First-principles data

PBE0 gives Mg$_4$ZnCdO$_6$ in Pm (+1% biaxial strain parallel to (001)) a computed E$_g$ (direct) of 4.816 eV.
DFT-PBEsol predicts that a sheet of WSeTe (+1.2% biaxial strain in its plane) has a computed E$_g$ (direct) of 1.345 eV.
DFT-HSE06 gives ScTaO$_4$ in P2$_1$ (+1.5% biaxial strain parallel to (100)) a computed E$_g$ (direct) of 4.687 eV.
DFT-HSE06 predicts that NaBiTi2O6 in R3 (+0.8% uniaxial strain along [0001]) has a computed E$_g$ (direct) of 4.199 eV. When unstrained Bi0.5Na0.5TiO3 (rhombohedral perovskite, R3c) is measured, the band gap is 3.3 eV.